We ran Stillinger-Weber (force field) on 2H-ZnS (wurtzite input cell) and found that its cell volume per atom is 19.7 A^3/atom. Measurements on it find a volume of 19.81 Å³/atom (diffraction).

When Mg2ZnO3 (space group P-3m1) is calculated with revPBE+D3(BJ), the electron effective mass is 0.31 m_e.

When AsI3 (space group P-31m) is calculated with DFT (LDA), the calculated energy gap is 1.74 eV. Measurements on AsI3 (R-3) find a band gap of 2.08 eV (293 K, indirect, optical absorption).

When vacancy-ordered double perovskite Cs2SnCl6 is calculated with PBE0@PBE, the calculated energy gap is 4.79 eV. As measured, it has an optical gap of 4.53 eV (powder, diffuse reflectance).

When monoclinic SnSi2O6 (space group C2) ([100] axis strained uniaxially by +1.5%) is calculated with DFT-HSE06, the calculated direct band gap is 5.449 eV.

When rhombohedral LuGa2AlO6 (space group R3) is calculated with DFT-PBE, the enthalpy of formation is -2.54 eV/atom.

When orthorhombic HfAg5Sn2 (space group Pmm2) ((100) biaxial strain, ε = +1%) is calculated with DFT-r2SCAN, the electronic density of states near the Fermi level (within about 0.2 eV) is 0.366 states/eV per atom, the E_strain is 1.454 meV per atom and the direction-averaged in-plane stress σip (positive for tension) is 1.254 GPa.

We ran DFT-PBEsol on K2Li2OI2 (space group I4/mmm) and found that its enthalpy of formation is -1.45 eV/atom.

We ran DFT-PBE on tetragonal RuCu2Co2 (space group I4/mmm) (lattice parameters set to RuRh2Co2 values) and found that its electronic density of states near the Fermi level (within about 0.2 eV) is 1.115 states/eV per atom, its degree of spin polarisation around EF is -33.40 % and its largest local magnetic moment (spin contribution) is 1.736 μ_B.

When hexagonal LiCu3In2 (space group P-6m2) is calculated with DFT-PBE, the calculated energy gap is 0.00 eV.

When cubic CsPbF3 is calculated with DFT-PBEsol (remark: doubtful: it includes the strain energy of another functional's geometry), the enthalpy of formation is -2.50 eV/atom.

We ran DFT-PBEsol on orthorhombic ZrTiSi2 (space group Pmmm) and found that its enthalpy of formation is -0.60 eV/atom.